Calculated properties

When a (110) slab of vanadium nickel silicide VNiSi in F-43m, #216 (thickness t = 9.6 Å) is calculated with optB86b-vdW, the maximum atom-resolved spin moment is 0.000 μB.
When a neutral N-on-Br antisite in ZnN4H8Br2 in C2/m (30-atom cell) is calculated with r²SCAN (remark: doubtful), the maximum atom-resolved spin moment is 1.242 μB.
When α-molybdenum trichloride is calculated with GGA-PBEsol, the maximum atom-resolved spin moment is 0.756 μB.
When MnS in I-4m2 is calculated with GGA-PBE, the maximum atom-resolved spin moment is 3.839 μB. When MnS (α, Fm-3m) is measured, the ordered moment is 5 μB (for Mn, 4.2 K).
When rhombohedral chromium(III) chloride is calculated with LDA, the maximum atom-resolved spin moment is 2.749 μB. Measurements on it find an ordered moment of 2.86 μB (for Cr, at 5.5 K, by neutron diffraction, on a single crystal).
When an As_{Se} center (site 1 of 6) in hafnium zirconium tin selenide HfZrSnSe6 in P3m1, #156 (substituted fraction x = 1/24) is calculated with PBE+D3(BJ), the maximum atom-resolved spin moment is 0.137 μB.
When Ta3VZr4C4N4 in P3m1 is calculated with GGA-PBE (remark: doubtful), the maximum atom-resolved spin moment is 0.012 μB.
We ran r2SCAN+rVV10 on CrF3 in R-3c and found that its maximum atom-resolved spin moment is 2.859 μB. In experiments on it, the ordered moment is 3 μB (rhombohedral VF3 type, for Cr, neutron diffraction).